Calculated properties

Compound	Symmetry	Case	Functional	Remark	Result	lab value
HfWO₅	#6	-	PBEsol	doubtful	calculated Eg 0.45 eV	-
CuAu-ordered Ga₂PAs	#115	-	LDA	-	elastic tensor component C33 128.8 GPa; elastic tensor component C44 61.67 GPa; Poisson's ratio from the Hill-averaged bulk and shear moduli 0.257; empirical Vickers hardness estimate 7.349 GPa; vL (polycrystal) 5.562 km s⁻¹; polycrystalline transverse sound velocity 3.180 km s⁻¹	-
PdFeCo3Ni3	P4mm	-	MACE-MPA-0 (machine-learned potential)	-	elastic tensor component C44 122.9 GPa; Poisson's ratio from the Hill-averaged bulk and shear moduli 0.292; vL (polycrystal) 5.827 km s⁻¹; polycrystalline transverse sound velocity 3.160 km s⁻¹; ΘD (elastic) 461.9 K	-
BiMn₂SbO₆	#146	+2.25% (0001) biaxial strain	PBEsol	-	max. atomic spin moment ms 3.691 μB; mean in-plane normal stress in the tension-positive convention 5.978 GPa	-
Al3GaS6	R3	+0.75% uniaxial strain along [0001]	MACE-MPA-0 (machine-learned potential)	-	volume 18.0 A^3/atom	-
MgCdSnGeO₆	#146	-1.5% (0001) biaxial strain	PBEsol	-	electron effective mass m* 0.24 m_e	-
strontium stannate (SrSnO₃)	#74	-	PBE	-	volume 13.8 A^3/atom	SrSnO3 (Pnma): volume 13.07 Å³/atom (diffraction)
Mg₂GaAl₃O₈	#12	-	PBE	without LO-TO splitting	maximum zone-center phonon frequency (no LO-TO splitting) 723 1/cm	-
bcc tantalum	-	-	LDA	-	D(E) averaged from about 0.2 eV below to about 0.2 eV above EF 1.282 states/eV per atom; mean Fermi velocity ⟨vF⟩ 6.338 10⁵ m/s	-
zinc blende silver bromide	-	+1.5% (001) biaxial strain, out-of-plane dimension fixed	GFN1-xTB (tight binding)	-	directionally averaged hole effective mass (harmonic mean) 1.248 m_e; elastic strain energy 3.334 meV/atom; mean in-plane normal stress in the tension-positive convention 1.095 GPa	unstrained AgBr (Fm-3m): hole mass 1.71 m_e (single crystal, polaron mass; one of two values from band anisotropy, cyclotron resonance)
Co₂Zn₁₁	#217	-	PBEsol	-	lattice parameter along the a axis 8.794 Å; D_calc 8.176 g cm⁻³; mean NN distance 2.514 Å	a = 8.965 Å (296 K, diffraction)
Ni	Fm-3m	-	r2SCAN	-	volume 10.5 A^3/atom	volume 10.94 Å³/atom (diffraction)